Calculated properties

| Crystal | Symmetry | System | Functional | Remark | Computed bandgap [eV] | experiment |
|---|---|---|---|---|---|---|
| sapphire (Al2O3) | - | - | HSE06@PBE | - | 7.7 | band gap = 9.0 eV |
| β1-ZnNi | P4/mmm | (110)-oriented surface, 11.3 Å thin film | DFT (LDA) | - | 0.0 | - |
| orthorhombic tantalum niobium carbide TaNb2C3 | Immm | (010)-oriented surface, 8.9 Å thin film | DFT (r2SCAN) | - | 0.0 | - |
| β-Ga2O3 | C2/m | (100)-oriented surface, 6.0 Å thin film | PW91 | - | 2.3 | bulk Ga2O3 (β, C2/m): optical gap = 4.7 eV (single crystal, (100) face, UV transmission) |
| orthorhombic zirconium titanium oxide ZrTiO4 | Pmn2_1 | - | hybrid DFT (HSE06) | - | 4.9 | ZrTiO4 (alloy, Pbcn): band gap = 3.65 eV (diffuse reflectance at room temperature) |
| orthorhombic Bi3ScO4Se2 | Amm2 | - | DFT-PBEsol | - | 1.3 | - |
| ruthenium nickel silicide RuNiSi2 | - | (110) surface slab, t ≈ 8 Å, outermost Ru atoms replaced with Ir | r²SCAN+rVV10 | - | 0.0 | - |
| trigonal Al2NP | P3m1 | (11-20)-oriented surface, 7.0 Å thin film | SCAN | - | 1.9 | - |
| Na3As-type Li3P | - | (11-20)-oriented surface, 6.3 Å thin film | DFT-PBE | - | 1.0 | - |
| BAl5N6 | P1 | - | rVV10 | - | 3.6 | - |
| monoclinic tin germanide Sn5Ge11 | Pm | - | hybrid DFT (HSE06) | doubtful: the step to a band edge, which was taken from another method's bands, may not hold here | 0.0 | - |
| GaAl4As5 | I-4 | - | DFT-PBE | - | 1.5 | - |
| monoclinic aluminum tantalum oxide AlTaO4 | P2/c | - | HSE06@PBE | - | 5.5 | - |
| CuAu-ordered GaInP2 | P-4m2 | - | WC | - | 0.9 | Ga0.5In0.5P (alloy, F-43m): band gap = 1.9 eV (298 K, direct, disordered, lattice-matched to GaAs, spectroscopic ellipsometry) |
| monoclinic Al4As3Sb | Cm | - | HSE06@PBE | - | 1.6 | - |
| monoclinic Ga4GeS8 | C2/m | (110)-oriented surface, 3.5 Å thin film | HSEsol | doubtful: the cells may differ in a second way, such as a distortion that only some of them made, so their differences needn't come from the stated change | 2.3 | - |